First-principles data

Calculations on Ag2MgY [Fm-3m] with N12-SX yield a density of states within about 0.2 eV of the Fermi energy of 0.548 states/eV per atom and a ⟨v_F⟩ of 6.794 10⁵ m/s.
With DFT-r2SCAN, we obtain for BaBiAsO6 [P312] (on the lattice of SrBiAsO6) a lowest optical phonon frequency at Γ (imaginary shown as negative) of 75.79 1/cm, an orientationally averaged electronic relative permittivity ε_r,∞ of 3.894, a polarization-averaged long-wavelength refractive index of 1.973 and a birefringence Δn (n_e − n_o) of -0.266.
With HISS, we obtain for AsNb [I41md] (+2% (110) biaxial strain, out-of-plane dimension fixed) an energy difference ΔE with respect to the unstrained lattice of 19.32 meV atom⁻¹ and a mean biaxial stress (tension positive) of 8.599 GPa.
With DFT-HSE06, we obtain for Ga2HfN2V3 [P3m1] (remark: doubtful: it includes the strain energy of another functional's geometry) a heat of formation of -0.84 eV atom⁻¹.
With DFT-r2SCAN, we obtain for Au2Ge2BiSb [Pm] (remark: without LO-TO splitting) a top zone-centre optical mode of 150 1/cm.
Calculations on ordered Lu2Te0.5S2.5 [Pm] with DFT-r2SCAN yield an atomic volume of 25.4 Å^3/atom.
Calculations on Mg3SnSe4 [I-42m] with rMS-RPBEl yield an atomic volume of 30.0 Å^3/atom.
With DFT-PBEsol, we obtain for Ag2AuBaZn [I4mm] a heat of formation of -0.29 eV atom⁻¹.
Calculations on Au2In2Pd [P-3m1] with DFT (LDA) yield a computed bandgap of 0.00 eV.
With DFT-r2SCAN, we obtain for AuSnY [P63mc] a lattice parameter along the a axis of 4.669 angstrom, a c-axis lattice parameter of 7.482 angstrom, a ρ of 9.512 g/cm3 and a mean nearest-neighbor separation of 2.865 angstrom. Measurements on it find a = 4.636 Å (X-ray diffraction).
Calculations on Ca2MgSe3 [P-3m1] with PET-OMAD-S (machine-learned potential) yield a lowest optical phonon frequency at Γ (imaginary shown as negative) of 89.92 1/cm, a lattice thermal conductivity at room temperature, averaged over x, y and z of 6.401 W/m-K, an in-plane (⊥ c) lattice thermal conductivity at room temperature of 6.134 W/m-K, a c-axis lattice thermal conductivity at room temperature of 6.935 W/m-K and an isotopically pure lattice thermal conductivity κ_pure at room temperature, averaged over x, y and z of 6.671 W/m-K.
With MACE-MPA-0 (machine-learned potential), we obtain for AgHf2Ti [P4/mmm] a bulk modulus of 115 GPa.
Calculations on AgZnVSO3 [P1] with DFT-PBEsol (remark: doubtful) yield a c-axis lattice parameter of 5.600 angstrom.
With DFT-PBEsol, we obtain for Br4CsLi2Rb [Amm2] a conduction-band effective mass of 0.36 m_e.
Calculations on BaBr6Ca2 [P-31m] with DD-RSH-CAM yield a computed bandgap of 7.62 eV.
Calculations on Mg2Si [P4/nmm] with DFT-r2SCAN yield a heat of formation of -0.08 eV atom⁻¹. Experimentally, Mg2Si (Fm-3m) has a formation enthalpy of -67 kJ/mol.
Calculations on CuFeN [P4/nmm] with BEEF-vdW yield a density of states within about 0.2 eV of the Fermi energy of 0.799 states/eV per atom, a spin polarization P close to the Fermi level of -46.09 % and a largest single-site spin moment (m_max) of 1.998 μB.
With DFT-HSE06, we obtain for Nb2PtNi [I4/mmm] a lowest optical phonon frequency at Γ (imaginary shown as negative) of 135.7 1/cm.
Calculations on Hf2PtSe8Sn [P2/m] (under uniaxial strain of +1.2% in the [100] direction) with HSE06+D3(BJ) yield an atomic volume of 23.4 Å^3/atom.
With DFT (LDA), we obtain for MgPb2Se5Zn2 [I-4m2] (remark: doubtful: the gap is so narrow that the bands may be crossed or inverted) a computed bandgap of 0.09 eV.
With DFT-PBEsol, we obtain for O2W [Fm-3m] an atomic volume of 9.7 Å^3/atom. Experimentally, O2W (P21/c) has a volume of 11.09 Å³/atom (diffraction).
With AM05, we obtain for Ag2GaLaPt [I4mm] (remark: doubtful: it includes the strain energy of another functional's geometry) a heat of formation of -0.51 eV atom⁻¹.
With HSEsol, we obtain for ScSnZn [Cmcm] an atomic volume of 19.3 Å^3/atom.
With DFT-HSE06, we obtain for Ga5P3As2 [I-4m2] a computed bandgap of 2.08 eV. As measured, GaAs0.4P0.6 (alloy, F-43m) has a band gap of 2.1 eV (300 K).
With DFT-r2SCAN, we obtain for P3SSc4 [Pm-3m] an atomic volume of 18.5 Å^3/atom.
With DFT-PBEsol, we obtain for CaGaIrLa [Amm2] a density of states within about 0.2 eV of the Fermi energy of 0.650 states/eV per atom, a ⟨v_F⟩ of 3.440 10⁵ m/s, a Hill-averaged shear modulus G_H of 25.83 GPa, a Hill-averaged Young's modulus of 68.27 GPa, a polarization-averaged intraband plasma energy of 3.163 eV and an orientation-averaged ρλ product of 20.33 10⁻¹⁶ Ω m².
Calculations on As2C2MoTi3 [P3m1] with HSEsol+SOC yield a density of states within about 0.2 eV of the Fermi energy of 0.189 states/eV per atom.
With DFT-r2SCAN, we obtain for Al2CuLiS4 [I-4] a static ε_r of 7.1.
With DD-RSH-CAM, we obtain for Br3CsIn [Imm2] a computed bandgap of 5.28 eV.
With DFT (LDA), we obtain for YHfRu2 [P4/mmm] a density of states within about 0.4 eV of the Fermi energy of 0.530 states/eV per atom.
With DFT-HSE06, we obtain for RuTa5 [C2/m] a Debye temperature from elastic wave velocities of 309.1 K.
Calculations on Al5Bi2PSb2 [Imm2] with DFT (LDA) yield an atomic volume of 27.4 Å^3/atom.